Simulation summary

We ran revPBE on monoclinic Ga5InSb6 (space group Cm, #8) (remark: doubtful: it includes the strain energy of another functional's geometry) and found that its formation energy is -0.1 eV per atom.
When trigonal ZnCdBeS3 (space group P3m1, #156) is calculated with DFT (PBE) (remark: without LO-TO splitting), the top zone-centre optical mode is 582 cm⁻¹.
We ran DFT (PBEsol) on tetragonal MoHfN2 (space group P4/mmm, #123) and found that its density of states within about 0.2 eV of the Fermi energy is 0.623 states/eV per atom and its average Fermi velocity is 5.110 10⁵ m/s.
When PrLa4Co10P10 (space group I4/mmm) is calculated with DFT (PBE), the a-axis length is 3.796 Å and the lattice parameter c is 55.17 Å.
We ran DFT (PBEsol) on TaNbC2 (space group P2/m) and found that its density of states within about 0.4 eV of the Fermi energy is 0.336 states/eV per atom and its total energy with respect to the C2/m-ordered phase is 0.698 meV per atom.
When monoclinic SnMg2SiN4 (space group C2, #5) (at 12 GPa) is calculated with DFT (r2SCAN), the a-axis length is 9.847 Å, the unit cell dimension b is 4.609 Å, the lattice parameter c is 9.061 Å, the D_calc is 4.589 g/cm^3, the average nearest-neighbor distance is 1.857 Å and the shortest bond length from Mg to its first coordination sphere is 2.006 Å.
When SnSi2Ge3 (space group I-4m2) (+1.5% biaxial strain in the (001) plane, other dimensions held) is calculated with GFN1-xTB (tight binding) (remark: without LO-TO splitting), the top zone-centre optical mode is 318 cm⁻¹.
When monoclinic Fe9Ca4O17 (space group C2, #5) is calculated with PBE+U, the formation energy is -2.2 eV per atom.
We ran DFT (PBE) on Cu and found that its mean atomic volume is 12 Å³ per atom. In experiments on it, the volume is 11.81 Å³/atom (diffraction).
When CuPt-type GaInP2 (-1.5% equibiaxial strain in (0001)) is calculated with GLLB-SC, the reciprocal of the direction-averaged inverse hole effective mass is 0.231 m₀.
When TaNbO5 (space group C2/m) (at 3 GPa) is calculated with HSE06@PBE, the calculated band gap is 3.7 eV.
When monoclinic AlBN2 (space group C2/m, #12) is calculated with DFT (PBEsol) (remark: doubtful: it includes the strain energy of another functional's geometry), the formation energy is -0.9 eV per atom.
When monoclinic SnSi3O8 (space group C2, #5) is calculated with DFT (PBEsol) (remark: doubtful), the reciprocal of the direction-averaged inverse hole effective mass is 4.149 m₀.
We ran WC on monoclinic Ni7Co2Mn3 (space group P2/m, #10) and found that its density of states within about 0.4 eV of the Fermi energy is 1.280 states/eV per atom, its degree of spin polarisation around E_F is 22.58 % and its maximum spin magnetic moment on a single atom is 2.752 μB.
When hexagonal MoP is calculated with revPBE, the density of states within about 0.2 eV of the Fermi energy is 0.412 states/eV per atom and the average Fermi velocity is 5.916 10⁵ m/s.
We ran PET-OMat-S (machine-learned potential) on tetragonal InAl (space group P4/mmm, #123) (+3% strain applied along the [001] axis) (remark: doubtful: it relaxed to a cell whose proportions differ from the given one's by over 8%) and found that its softest optical mode frequency at q = 0 (negative if unstable) is 71.41 cm⁻¹.
When SbBN2 (space group P-6m2) is calculated with SCAN, the calculated band gap is 0.0 eV.
When monoclinic GeSi2N4 (space group Pm, #6) ((010) in-plane biaxial strain of -2.25%, no out-of-plane cell relaxation) is calculated with HSE06@PBE, the calculated band gap is 5.3 eV.
When monoclinic Cu2Tl2Cl3Br3 (space group Cm, #8) is calculated with DFT (PBEsol), the calculated band gap is 0.0 eV.
When WMo3S8 (space group Pmm2) (+3% biaxial strain in the (010) plane, other dimensions held) is calculated with DFT-LDA, the conduction-band effective mass is 0.59 m₀.
When tetragonal BaSi2 (space group I4/mmm, #139) is calculated with PBE+D3(BJ) (remark: doubtful: it includes the strain energy of another functional's geometry), the energy relative to the Pnma phase is 261.5 meV per atom.
We ran GFN1-xTB (tight binding) on tetragonal SnGe (space group I-4m2, #119) (at 4 GPa) and found that its mean atomic volume is 19 Å³ per atom.
We ran DFT (PBEsol) on monoclinic In5P2As3 (space group Cm, #8) and found that its calculated band gap is 0.0 eV. Experiment gives In5P2As3 (alloy, F-43m) a band gap of 0.79 eV (film, 77 K, photoluminescence).
When CSi5 (space group I-4m2) is calculated with DFT (PBEsol), the formation energy is 0.2 eV per atom.
When CuAu-I AlGaAs2 is calculated with rSCAN, the mean atomic volume is 23 Å³ per atom.
When hexagonal PbAlBa (space group P-6m2, #187) is calculated with PET-MAD-S 1.6 (machine-learned potential), the elastic stiffness coefficient c44 is 24.36 GPa, the Hill-averaged Poisson ratio is 0.225, the polycrystalline longitudinal sound velocity is 3.353 km s⁻¹, the v_t (polycrystal) is 1.998 km s⁻¹ and the elastic-constant Debye temperature T_D is 203.7 K.
We ran DFT (PBEsol) on rhombohedral SnSi4 (space group R3m, #160) (+1.5% equibiaxial strain in (0001)) and found that its a-axis length is 4.052 Å, its lattice parameter c is 48.82 Å, its D_calc is 3.316 g/cm^3, its average nearest-neighbor distance is 2.403 Å, its shortest bond length from Sn to its first coordination sphere is 2.530 Å and its longest Sn–neighbour distance in the first coordination sphere is 2.595 Å.
When cubic Ta2Ni (space group Fm-3m, #225) (ε = +1.6% along [001], all other strain components zero) is calculated with DFT (PBEsol), the average nearest-neighbor distance is 2.562 Å, the shortest bond length from Ta to its first coordination sphere is 2.562 Å and the longest Ta–neighbour distance in the first coordination sphere is 2.562 Å.
When tetragonal Cu2S (+0.5% strain applied along the [110] axis) is calculated with r²SCAN+D3(BJ)-ATM, the conduction-band effective mass is 0.29 m₀.
We ran DFT (PBE) on rhombohedral B5NP4 (space group R3m, #160) and found that its D_calc is 2.993 g/cm^3, its average nearest-neighbor distance is 1.850 Å, its a-axis length is 3.115 Å, its lattice parameter c is 38.01 Å and its mean radius of the first coordination shell around the boron site is 1.901 Å.
When cubic ZrSe2 (space group Fm-3m, #225) is calculated with revPBE, the calculated band gap is 0.0 eV. In experiments on ZrSe2 (phase not stated), the band gap is 1.2 eV (single crystal, 298 K, indirect, E perpendicular to c, optical transmission).
We ran DFT (PBEsol) on orthorhombic Nb2CN (space group Cmmm, #65) (Cmmm ordered phase) and found that its formation energy is -0.9 eV per atom.